crystal	symmetry	case	method	remark	result	observed
triclinic O16TiZr7	P1, no. 1	-	r²SCAN	-	ε_∞ 5.18; lowest zone-centre optical mode frequency 106 1/cm; highest phonon frequency at Γ with the non-analytical term correction 805 1/cm; mean infrared-active phonon frequency 188 1/cm	-
orthorhombic Li5N2Ni	Pmmm, no. 47	-	r²SCAN	the magnetic order is undecided	largest atomic magnetic moment 0.76 μB; spontaneous magnetization 0.14 T; modulus of the electron spin polarization P(E_F) 89 %; FM stabilisation energy against the most favourable competing order 4 meV per magnetic atom	-
orthorhombic Cd2CsCuTe3	Ama2, no. 40	compare: mixture	LDA against the same mixture relaxed again	-	LDA energy relative to the mixture of competing phases 63 meV/atom	-
Yb2ReOs3	P63/mmc	-	r²SCAN	-	crystal density 17.38 g/cc; decomposition energy (negative if stable) -16 meV/atom; crystal binding energy relative to isolated atoms 6.20 eV/atom; DOS(E_F) 1.38 per eV per atom	-
monoclinic LiO2Sb	C2/c, no. 15	-	r2SCAN+rVV10	-	lowest zone-centre optical mode frequency 116 1/cm; highest phonon frequency at Γ with the non-analytical term correction 673 1/cm	-
hexagonal LiNaTe	P-6m2, no. 187	-	HSE	-	calculated direct gap E_g^dir 2.88 eV	-
monoclinic dithallium tritelluride	C2/c, no. 15	temperature: 300	Boltzmann equation in PBEsol	relaxed again to a volume 8% smaller than its try's	phonon ⟨Γ/ω⟩ at 300 K (PBEsol, BTE) 12.4 %	-
monoclinic diiodine pentoxide	C2, no. 5	-	a learned potential, harmonic, on a structure that the potential relaxed and DFT didn't	-	lowest Γ-point optical phonon frequency from a machine-learned potential (negative if imaginary) 65 1/cm; MLIP highest zone-center phonon frequency without the non-analytical correction 862 1/cm; lowest cell-doubling zone-boundary phonon frequency (MLIP, imaginary modes shown as negative) -15 1/cm; frequency of the most unstable phonon mode with a machine-learned interatomic potential (negative, or 0 if all modes are stable) -15 1/cm; upper limit of the phonon spectrum predicted by an ML potential 903 1/cm	I2O5 (P21/c): highest zone-centre phonon = 834 cm⁻¹ (Raman spectroscopy)
hexagonal AuBa5Li	P-6m2, no. 187	-	r²SCAN	-	net magnetization 0.03 Bohr magnetons per atom	-
monoclinic ReS6SbTa2	C2/m, no. 12	-	optB86b-vdW	-	E_f -0.92 eV/atom	-
CsCl-type cesium bromide	-	-	r²SCAN	-	atomic volume 40.4 Å³/atom	-
CrB-type niobium monoboride	Cmcm, no. 63	-	r²SCAN	-	planar-surface α_s 43 %; negative of the ratio of the real to the imaginary part of the permittivity at 633 nm 0.02; R at 633 nm 56 %	-
cubic Be2CuRh	Fm-3m, no. 225	-	anisotropic Eliashberg theory in PBEsol	-	anisotropic Eliashberg T_c 0.0 K	-
hexagonal BBeTa	P6_3/mmc, no. 194	-	phonons alone in PBEsol, at 300 K	-	electron mean free path λ (300 K) 41.4 nm	-
rhombohedral B2O6Sn3	R-3c, no. 167	-	r2SCAN+rVV10	-	atomic volume 14.4 Å³/atom	-
orthorhombic B4TaW3	Pmm2, no. 25	-	r²SCAN	-	net magnetization 0.00 Bohr magnetons per atom	-
orthorhombic Au3Cs	Cmcm, no. 63	-	r²SCAN	-	crystal density 9.61 g/cc; crystal binding energy relative to isolated atoms 3.00 eV/atom; DOS(E_F) 0.292 per eV per atom	-
orthorhombic LaScSe3	Pnma, no. 62	temperature: 300	Boltzmann equation in PET-MAD, on a structure that the potential relaxed and DFT didn't	-	orientationally averaged κ_ph at T = 300 K from the BTE with MLIP force constants 2.14 W m-1 K-1; highest principal lattice thermal conductivity at 300 K from the Peierls–Boltzmann equation with a machine-learned force field 2.38 W m-1 K-1; smallest principal value of the MLIP-based BTE lattice thermal conductivity tensor at 300 K 1.94 W m-1 K-1; κ_L,max/κ_L,min at 300 K (MLIP, BTE) 1.23; direction-averaged LTC in the isotopically pure limit at 300 K (MLP-based phonon BTE) 2.18 W m-1 K-1; mean ratio of phonon linewidth to phonon frequency at 300 K from the Boltzmann equation with MLIP force constants 1.5 %	-
rhombohedral C2NaO6Sb	R-3, no. 148	-	DD-r2SCANH with spin-orbit coupling	-	E_g^dir − E_g (DD-r2SCANH) 0.05 eV	-
orthorhombic Al3LuMgNi	Cmcm, no. 63	-	r²SCAN	-	minimum over directions of the r2SCAN phonon-limited resistivity ρ at 300 K 8.10 μΩ cm; resistivity anisotropy ρ_max/ρ_min (r2SCAN) 3.37; phonon contribution to the electrical resistivity at 77 K (Ziman formula) 1.93 μΩ cm; phonon-limited temperature coefficient of resistivity α (r2SCAN, 300 K) 0.377 % per K; r2SCAN Drude scattering time τ at 300 K 16.5 fs; plasma energy ħω_p (r2SCAN) 4.62 eV	-
Zr3Tl	Pm-3m	-	r²SCAN	-	atomic volume 22.4 Å³/atom	-
tetragonal calcium tungstate	I4_1/a, no. 88	-	the Bethe-Salpeter equation (on r2SCAN's bands)	-	BSE binding energy of the lowest singlet exciton 1.542 eV; energy of the first bright exciton relative to the lowest singlet exciton 324 meV; energy of the first non-dark singlet exciton relative to the lowest singlet 166 meV; first bright exciton's total oscillator strength 0.32 per nm³; polarization-maximized oscillator strength of the lowest bright excitonic transition 1.0 per nm³; E(S_1) − E(T_1) 249.4 meV	-
Pd3Pb2S2	R-3m	-	r2SCAN+rVV10, from the optical spectrum	-	free-carrier plasma frequency ω_p 1.89 eV	-
tetragonal CaGeN2	I-42d, no. 122	-	G0W0@r2SCAN	-	lowest direct r2SCAN+G0W0 bandgap 4.33 eV; lowest direct bandgap relative to the fundamental bandgap (one-shot GW from r2SCAN) 0.00 eV	-
SrS	Pm-3m	-	HSE	-	atomic volume 24.2 Å³/atom	SrS (Fm-3m): volume = 27.14 Å³/atom (diffraction)
tetragonal BaK2SnTe4	I-42m, no. 121	-	r²SCAN	-	electronic contribution to the dielectric constant from r2SCAN 6.29	-
orthorhombic BrIZn	I2_12_12_1, no. 24	-	r²SCAN	-	electronic contribution to the dielectric constant from r2SCAN 3.82	-
hexagonal CaLiSi	P-6m2, no. 187	-	r2SCAN+rVV10	-	E_f -0.37 eV/atom	-
tetragonal As4GeSnZn2	I-4, no. 82	-	r2SCAN with independent particles and r2SCAN's gap, at long wavelengths	-	zero-frequency birefringence at the independent-particle level 0.007; zero-frequency IPA refractive index n(0) 3.76	-
tetragonal CsFeP	P4/nmm, no. 129	-	GGA-PBEsol	-	crystal density 4.19 g/cc; DOS(E_F) 1.01 per eV per atom	-
tetragonal MoRh2Tc	P4/mmm, no. 123	-	r²SCAN	-	crystal density 11.69 g/cc; decomposition energy (negative if stable) 52 meV/atom; crystal binding energy relative to isolated atoms 5.86 eV/atom; DOS(E_F) 0.64 per eV per atom	-
cubic AuBa	Pm-3m, no. 221	-	r²SCAN	-	atomic volume 31.7 Å³/atom	AuBa (Pnma): volume = 32.83 Å³/atom (diffraction)